When In2AlP3 in No. 119 is calculated with HSE06@PBE, the calculated band gap is 2.08 eV.

When unstrained ZnSe (phase not stated) is measured, the band gap is 2.7 eV (300 K, direct; zincblende and wurtzite not distinguished). We ran HSE06@PBE on ZnSe in F-43m (on the lattice of ZnS) and found that its calculated band gap is 3.18 eV.

As measured, SiC (β (cubic, diamond-type), F-43m) at ambient pressure has a band gap of 2.2 eV. When 3C-SiC in F-43m (at 2 GPa) is calculated with revPBE, the calculated band gap is 1.36 eV.

We ran vdW-DF on NaNCO in R3m (+2% biaxial strain in the (11-20) plane, other dimensions held) and found that its calculated band gap is 4.44 eV.

In experiments on unstrained BN (zincblende, F-43m), the band gap is 6.4 eV (300 K, indirect). We ran GW (G0W0 from PBEsol) on BN (boron nitride) in No. 216 (+2% biaxial strain in the (111) plane, other dimensions held) and found that its calculated band gap is 5.92 eV.

We ran PBEsol on WVN in No. 129 and found that its calculated band gap is 0.00 eV.

In the lab, unstrained BeTe (F-43m) shows a band gap of 2.8 eV. We ran SCAN on zincblende beryllium telluride (+2.4% biaxial strain in the (110) plane) and found that its calculated band gap is 2.14 eV.

In the lab, BeSe (F-43m) shows a band gap of 4.0 eV. We ran HSE06 on zincblende beryllium selenide in No. 216 and found that its calculated band gap is 3.48 eV.

Experimentally, Sn (I41/amd) at ambient pressure has a band gap of 0 eV (a metal, no gap). We ran PBE on β-tin in No. 141 (at 2 GPa) and found that its calculated band gap is 0.00 eV.

In the lab, unstrained GaN (wurtzite, P63mc) shows a band gap of 3.4 eV (at Γ). We ran PBE+D3 on GaN (gallium nitride) (-0.8% biaxial strain in the (11-20) plane) and found that its calculated band gap is 1.87 eV.

When antifluorite potassium telluride is calculated with LDA, the calculated band gap is 2.02 eV.

When SrMg2As2 in No. 164 is calculated with HSE06@PBE, the calculated band gap is 1.97 eV.

We ran PBE on In2AlPSb2 in I-4m2 (remark: doubtful: the gap is so narrow that the bands may be crossed or inverted) and found that its calculated band gap is 0.05 eV.

Experiment gives Mg2Si (Fm-3m) a band gap of 0.77 eV (antifluorite, 0 K, indirect). When cubic magnesium silicide is calculated with HSE06, the calculated band gap is 0.57 eV.

When KYO2 in No. 166 is calculated with PBE, the calculated band gap is 4.08 eV.

As measured, unstrained CaF2 (Fm-3m) has a band gap of 12.0 eV (approximate value). We ran HSE06@PBE on fluorite calcium fluoride (+1.5% uniaxial strain along [001]) and found that its calculated band gap is 9.40 eV.